First-principles data

- Ni3MgLi2H9 [P-3m1], +3% biaxial strain in the (0001) plane: r2SCAN meta-GGA unit-cell edge length a 4.731 angstrom, unit-cell edge length c 5.487 angstrom, ρ 3.486 g/cm^3, average nearest-neighbor distance 1.762 angstrom, shortest center-to-vertex distance in the Li coordination polyhedron 2.230 angstrom, maximum first-shell Li–neighbour separation r_max 2.367 angstrom
- Sc8TeO3 [I4mm]: MACE-MPA-0 (machine-learned potential) volume 20 Å3/atom
- TlHg2LiTe4 [I-42m]: PBEsol+D3(BJ) (remark: doubtful: the gap is so narrow that the bands may be inverted) harmonic mean of the directional hole effective masses 0.093 m_0
- Sr3GeO [Pnma], at 4 GPa: r2SCAN meta-GGA unit-cell edge length a 6.980 angstrom, b-axis lattice constant 9.892 angstrom, unit-cell edge length c 6.997 angstrom, ρ 4.832 g/cm^3, average nearest-neighbor distance 2.626 angstrom, shortest center-to-vertex distance in the Ge coordination polyhedron 3.122 angstrom [measured: Sr3GeO (Pnma): a = 7.133, b = 10.097, c = 7.145 Å (diffraction, on the paper's own axes)]